Calculated properties

SnBi2Te4 in I-4m2 / PET-OMat-S (machine-learned potential) / atomic volume 36.1 Å³/atom
ZrSnS4, two-dimensional crystal, uniaxial ΔL/L_0 = +2.4% along the in-plane direction orthogonal to a shortest lattice vector / r2SCAN meta-GGA / lateral strain ε_lat (in-plane) -0.437 %
PdPt3SiGe3 in Pm / SevenNet-0 (machine-learned potential) / bulk modulus K 136 GPa
CoPdSn4 in P4/mmm / RPBE / elastic stiffness coefficient c33 130.3 GPa / elastic stiffness coefficient c44 29.68 GPa / ν_H 0.325 / polycrystalline longitudinal sound velocity 4.008 km s⁻¹ / S-wave velocity of the polycrystalline material 2.042 km s⁻¹ / Debye temperature from elastic constants 241.7 K
TaNbCSi in R3m / r2SCAN meta-GGA / density of states N(E) averaged over approximately E_F ± 0.2 eV 0.641 states/eV per atom / Fermi velocity averaged over the Fermi surface 5.020 10⁵ m/s
TaNbP2 in Imm2, +1.5% shear strain between [010] and [100] / WC / calculated E_gap 0.00 eV
BiSb3S2Te4 in Cm, +0.8% uniaxial strain along [100] / PET-MAD-S 1.6+D3(BJ) (machine-learned potential) / strain energy E_s 0.163 meV per atom / σ (uniaxial, tension positive) 0.214 GPa
ScTaO4 in P2_1/c / optB88-vdW / calculated min. direct gap 3.731 eV
AgInCuSn in Pm, at 6 GPa / GGA-PBEsol / density of states N(E) averaged over approximately E_F ± 0.2 eV 0.328 states/eV per atom
cubic ZrO2 in Fm-3m, at 6 GPa / GGA-PBE / lowest zone-centre optic mode frequency (negative when imaginary) 247.3 1/cm
LaMnZn2 in P4/mmm, -0.75% biaxial strain in the (001) plane / GGA-PBEsol / density of states N(E) averaged over approximately E_F ± 0.2 eV 0.762 states/eV per atom / Fermi velocity averaged over the Fermi surface 3.800 10⁵ m/s / spin polarization P close to the Fermi level -11.53 % / maximum site-projected spin moment 3.340 Bohr magnetons / strain energy E_s 0.488 meV per atom / average in-plane normal stress (+ tensile, − compressive) -0.518 GPa
WS3 in Pm-3m / GGA-PBE / atomic volume 25.5 Å³/atom
B5N2As3 in Imm2, at 4 GPa / GGA-PBE / d_max from B to its first coordination shell 1.760 Å / ΔV/V_0 -2.120 %
MgHfO3 in P4mm, using the MgTiO3 cell parameters / GW (G0W0 from PBE) / calculated E_gap 3.45 eV
Zr4S5Se3, sheet / HSE06 hybrid DFT / CBM depth below vacuum 5.03 eV
ZnGeN2 in R-3m / vdW-DF2 / lowest zone-centre optic mode frequency (negative when imaginary) 48.20 1/cm
HfTaO4 in R-3m / MACE-MPA-0 (machine-learned potential) / elastic stiffness coefficient c44 158.6 GPa / ν_H 0.357 / polycrystalline longitudinal sound velocity 6.021 km s⁻¹ / S-wave velocity of the polycrystalline material 2.836 km s⁻¹ / Debye temperature from elastic constants 432.1 K
ordered MoS1.5Se0.5 in P3m1, +3.6% uniaxial strain parallel to [1-100] / PBE+D3(BJ) / atomic volume 18.3 Å³/atom
Na4TeO5 in P-1, at 4 GPa / PET-OMat-S+D3(BJ) (machine-learned potential) / atomic volume 11.5 Å³/atom [lab value: Na4TeO5 (P-1) at ambient pressure: volume 11.88 Å³/atom (diffraction)]
ordered W0.5Mo0.5S1.75Se0.25 in P3m1, under biaxial strain of +1% in the (0001) plane / HSE06@PBE / calculated E_gap 0.95 eV
KIn2Ga in F-43m / WC / formation energy per atom 0.02 eV atom⁻¹
ordered TaW0.5Mo0.5Se4 in P3m1 / PBE+D3(BJ) / a-axis lattice constant 3.351 Å / lattice constant c 25.35 Å / density 8.578 g/cm3 / mean nearest-neighbour (NN) spacing 2.562 Å / min. Mo–1NN distance 2.540 Å / d_max from Mo to its first coordination shell 2.541 Å
Ti2W5 in Fmmm, +2% uniaxial strain along [100], other dimensions held / GGA-PBEsol / calculated E_gap 0.00 eV
PtAl4 in C2/m, at 10 GPa / GGA-PBE / calculated E_gap 0.00 eV
ordered Ga0.5Al0.5N in P3m1, -1% uniaxial strain parallel to [0001] / GGA-PBEsol / a-axis lattice constant 3.153 Å / lattice constant c 10.08 Å / density 4.772 g/cm3 / mean nearest-neighbour (NN) spacing 1.906 Å / min. Al–1NN distance 1.889 Å / d_max from Al to its first coordination shell 1.907 Å
InAlAsBi in Pm / r2SCAN meta-GGA / atomic volume 30.1 Å³/atom
ordered W0.25Mo0.75S2 in Imm2, shear strain of +5.4% between the [100] and [001] directions / PET-OMat-S+D3(BJ) (machine-learned potential) / strain energy E_s 13.01 meV per atom / shear stress component 4.430 GPa
ordered GeS0.25Se0.5Te0.25 in Pm / DFT-LDA / CBM effective mass 0.26 m_e
Cu4Cl3Br in P3m1 / PBE+SOC / calculated min. direct gap 0.635 eV
BaTiTe2H2 in Pmm2 / PET-OMat-S (machine-learned potential) / lowest zone-centre optic mode frequency (negative when imaginary) 62.64 1/cm
YSc3AlN5 in Cm, under biaxial strain of -1% in the (010) plane / GGA-PBEsol / out-of-plane strain ε_⊥ for the (010) orientation 0.635 %
Sc2InGaO6 in R3, -0.75% uniaxial strain along [11-20] / GGA-PBE / calculated E_gap 3.14 eV